First-principles data

Cd5 Mg1 S2 Te4 in Cm, monoclinic, neutral interstitial magnesium, 24-atom supercell / HSE06 / theoretical widest gap near the Fermi level: 1.168 eV / theoretical gap between filled and empty levels: 1.168 eV
Ni1 O6 Y2 Zn1 in R3̄, rhombohedral / LDA / theoretical widest gap near the Fermi level: 1.288 eV / theoretical gap between filled and empty levels: 1.288 eV
Cu2 Ge1 O4 in C2/c, monoclinic, iron-on-germanium substitution, 1 of 4 replaced / HSE06 (remark: doubtful: a hybrid seldom loses a moment, so this one has probably kept a false state from its start) / theoretical widest gap near the Fermi level: 2.217 eV / theoretical gap between filled and empty levels: 0.478 eV / net spin moment of the cell: 0.000 μB / largest spin moment on one atom: 3.786 μB
Fe3Al2Si3 in P-1, Sn substituting for Si (11-fold site), 8.33% Sn / r2SCAN / theoretical widest gap near the Fermi level: 0.318 eV / theoretical gap between filled and empty levels: 0.318 eV; vs experiment: undoped Fe3Al2Si3 (P-1): band gap 0.18 eV (polycrystal, Arrhenius plot of resistivity)
CuN3C3H4Cl in P-1, neutral Cu interstitial, 24-atom cell / HSE06+D3(BJ) / theoretical widest gap near the Fermi level: 1.460 eV / theoretical gap between filled and empty levels: 1.314 eV / net spin moment of the cell: 1 μB / largest spin moment on one atom: 0.266 μB
Hf3 O8 Zr1 in Amm2, orthorhombic, neutral oxygen-site vacancy (site 4 of 6), 24-atom supercell / r2SCAN / theoretical widest gap near the Fermi level: 2.987 eV / theoretical gap between filled and empty levels: 1.645 eV
O2 Zn1 in Pa3̄, cubic, arsenic-on-zinc substitution, 1 of 16 replaced / LC-ωPBE / theoretical widest gap near the Fermi level: 5.591 eV / theoretical gap between filled and empty levels: 0.000 eV; vs experiment: O2 Zn1 (Pa-3): band gap 4.5 eV (nanostructure, optical measurement)
cation-ordered rock salt Li₃NbO₄ / WC / theoretical widest gap near the Fermi level: 4.070 eV / theoretical gap between filled and empty levels: 4.070 eV